DFT results

trigonal LuAgTe$_{2}$ [P$\bar{3}$m1] by DFT (LDA) (remark: doubtful: it includes the strain energy of another functional's geometry) => formation energy -0.8 eV atom⁻¹
monoclinic NaLiTi$_{2}$S$_{4}$ [P2/m], 1:1 superlattice by BLYP => electronic density of states near the Fermi level (within about 0.4 eV) 0.559 states/eV per atom
LaYPt4Ga4 [P4/nmm], 2 + 2 superlattice by DFT-PBEsol => electronic density of states near the Fermi level (within about 0.4 eV) 0.557 states/eV per atom
monoclinic BaSrCaMg [Pm], 2:2 superlattice by MACE-MPA-0 (machine-learned potential) => formation energy 0.0 eV atom⁻¹
rhombohedral Mo$_{2}$Ni$_{3}$Pt$_{3}$ [R$\bar{3}$m], 1:1 superlattice by SevenNet-l3i5 (machine-learned potential) => volume per atom 14 Å3/atom
cubic LiCoIrSi [F$\bar{4}$3m], 1:1 superlattice by DFT-r2SCAN => formation energy -0.5 eV atom⁻¹
rhombohedral MgSc$_{2}$O [R$\bar{3}$m] by SevenNet-l3i5 (machine-learned potential) => bulk modulus K 115 GPa
tetragonal HfPd [P4/nmm] by DFT-PBEsol => formation energy -0.6 eV atom⁻¹; vs experiment: HfPd (Cmcm): formation enthalpy = -134.8 kJ/mol (high-temperature mixing calorimetry at 1400 K)
orthorhombic Mn$_{2}$CoNiSi$_{2}$ [Pmc2$_{1}$], 1:1 superlattice by PBEsol+DMFT => computed E$_{gap}$ 0.0 eV
Ba2PtAu [R3m] by r2SCAN+SOC => volume per atom 40 Å3/atom
monoclinic MgPb$_{2}$SnSe$_{4}$ [C2/m] by DFT-r2SCAN => orientationally averaged effective hole mass (harmonic average) 0.208 m0
orthorhombic Ni$_{2}$MnFe [Pmma], 2:2 superlattice by DFT-PBEsol (remark: not the ground state) => speed of sound (longitudinal, polycrystalline) 6.463 km/s, transverse sound velocity v$_{t}$ of the polycrystalline aggregate 3.610 km/s, elastic Debye temperature θ$_{D}$ 544.6 K
orthorhombic TaNbRu$_{2}$Co$_{2}$Pt$_{2}$ [Pmmm], 2:2 superlattice by DFT-r2SCAN => formation energy -0.4 eV atom⁻¹
monoclinic MoWPt$_{4}$Pd$_{4}$ [P2$_{1}$/m], 2:2 superlattice by WC => computed E$_{gap}$ 0.0 eV
orthorhombic SrFeO$_{2}$ [Cmcm] by DFT-HSE06 => net magnetic moment μ 1.0 μB/atom
monoclinic Cu$_{4}$TiGeSe$_{6}$ [Cm] by DFT-r2SCAN => volume per atom 22 Å3/atom